Simulation summary

With rev-vdW-DF2, we obtain for silver antimony sulfide [#62] a V/N of 23.4 Å³ per atom. Measurements on AgSbS2 (C2/c) find a volume of 23.17 Å³/atom (diffraction).
Calculations on SrScSb [I4/mmm] with GGA-PBEsol yield a calculated band-gap energy of 0.00 eV.
Calculations on indium(III) telluride [#109] with HSE (remark: doubtful: it includes the strain energy of another functional's geometry) yield a ΔEf of -0.43 eV per atom. In the lab, In2Te3 (ZnS type, F-43m) shows a formation enthalpy of -199 kJ/mol (298 K).
Calculations on tungsten digermanide [#70] with GGA-PBEsol (remark: doubtful) yield an absorption index k at 589 nm of 3.465.
Calculations on BiFe2AlO6 [P4/mmm] with WC yield a calculated band-gap energy of 0.00 eV.
Calculations on CuS₂Sc [#166] with SevenNet-0 (machine-learned potential) yield a bulk modulus B0 of 62 GPa.
With GGA-PBEsol, we obtain for Ni6CoAl [P4/mmm] a N(E) within ~0.2 eV of EF of 1.277 states/eV per atom, a spin polarization near EF of -58.01 %, a highest spin magnetic moment among all atomic sites of 1.614 μ_B, a magnetocrystalline anisotropy energy (MAE, easy axis positive) of 0.017 meV per atom, a uniaxial magnetocrystalline anisotropy constant Ku (positive for easy axis) of 0.260 MJ/m³ and an orbital moment of the most magnetic element of 0.089 μ_B.
Calculations on Sb₄Te₃ [#166] (+2.4% strain applied along the [0001] axis) with SCAN+rVV10 yield a strain energy per atom of 1.579 meV per atom and an applied uniaxial stress (σ > 0 for tension) of 0.615 GPa.
With r²SCAN, we obtain for O₃RuTi [#166] a N(E) within ~0.2 eV of EF of 0.583 states/eV per atom and a highest spin magnetic moment among all atomic sites of 0.000 μ_B.
With rev-vdW-DF2, we obtain for Br₂I₂SeW [#1] a calculated direct gap Eg,dir of 0.686 eV.
With r2SCAN+rVV10, we obtain for Ge₃PbSSe₃ [#8] (-2.25% strain applied along the [010] axis) a strain energy per atom of 2.196 meV per atom and an applied uniaxial stress (σ > 0 for tension) of -1.272 GPa.
Calculations on AgCaFTe [#129] with GGA-PBEsol yield a C33 of 76.54 GPa, a C44 of 29.15 GPa, an isotropic Poisson ratio (VRH) of 0.310, an aggregate compressional wave velocity VP of 3.953 km s⁻¹, a transverse wave speed cT in a polycrystalline solid of 2.074 km s⁻¹ and a Debye temperature (elastic) of 254.2 K.
Calculations on potassium hexachlorocadmate [#167] ((0001) biaxial strain, ε = -3%) with r²SCAN yield a V/N of 27.5 Å³ per atom. In the lab, unstrained K4CdCl6 (R-3c) shows a volume of 28.41 Å³/atom (diffraction).
Calculations on NaO₆Ra₂Re [#225] with PET-MAD-S 1.6 (machine-learned potential) (remark: without LO-TO splitting) yield a highest phonon wavenumber at q = 0 (without LO–TO splitting) of 721 cm-1.
With PET-OMAD-S (machine-learned potential), we obtain for HgPb₂Te₆Zn₃ [#12] (remark: without LO-TO splitting) a highest phonon wavenumber at q = 0 (without LO–TO splitting) of 130 cm-1.
Calculations on NbW3Ni4Ge4 [Pm] (+1.5% biaxial strain in the (001) plane) with r²SCAN yield a V/N of 13.8 Å³ per atom.
With SevenNet-l3i5 (machine-learned potential), we obtain for Pd2Ag3 [R-3m] (remark: without LO-TO splitting) a highest phonon wavenumber at q = 0 (without LO–TO splitting) of 175 cm-1.
Calculations on CrV₁₅ [#65] with GGA-PBEsol yield a V/N of 12.8 Å³ per atom.
With PET-OMat-S (machine-learned potential), we obtain for Be₄CdSSe₄ [#160] a bulk modulus B0 of 65 GPa.
With vdW-DF3-opt1, we obtain for HgPb₂Sn₂Te₅ [#1] a N(E) within ~0.2 eV of EF of 0.268 states/eV per atom.
Calculations on AlMg₂Zn [#99] with PET-OMat-S (machine-learned potential) yield a ΔEf of 0.00 eV per atom.
With LDA, we obtain for rubidium hexafluoroscandate [#225] a V/N of 18.3 Å³ per atom.
With HSE, we obtain for NNbO₂Sr [#123] a calculated band-gap energy of 1.11 eV. When NNbO2Sr (alloy, I4/mcm) is measured, the band gap is 1.9 eV (optical absorption edge).
With LDA, we obtain for CeCu₂Sn₂ [#139] a N(E) within ~0.2 eV of EF of 2.464 states/eV per atom, a spin polarization near EF of 83.69 % and a highest spin magnetic moment among all atomic sites of 0.688 μ_B.
Calculations on alpha-B [R-3m] (+2.4% biaxial strain in the (11-20) plane) with r²SCAN yield a V/N of 7.5 Å³ per atom. In experiments on unstrained B (R-3m), the volume is 7.32 Å³/atom (diffraction).
Calculations on Ti2WAl2 [C2/m] (at 15 GPa) with HSEsol yield a N(E) within ~0.2 eV of EF of 0.453 states/eV per atom.
With GGA-PBEsol, we obtain for Sr4CaS5 [I4/mmm] a Debye temperature (elastic) of 353.8 K.
With GGA-PBEsol, we obtain for anti-Ruddlesden–Popper Bi₂Ca₄O (+0.5% strain applied along the [100] axis) a V/N of 25.9 Å³ per atom.
Calculations on Ga₂InN₅Y₂ [#107] (lattice parameters set to Sc₂InGa₂N₅ values) with GGA-PBEsol yield an optical transition energy (median) of 5.305 eV.
With PET-OMAD-S (machine-learned potential), we obtain for CGeZr₂ MAX phase a V/N of 16.1 Å³ per atom.
With rev-vdW-DF2, we obtain for Cr₂NbSSe₅ [#8] (-0.5% strain applied along the [010] axis) a V/N of 20.0 Å³ per atom.
Calculations on C2H4O2SSe [Pc] with HSE06+D3 yield a V/N of 11.9 Å³ per atom. As measured, it has a volume of 11.87 Å³/atom (173 K, diffraction).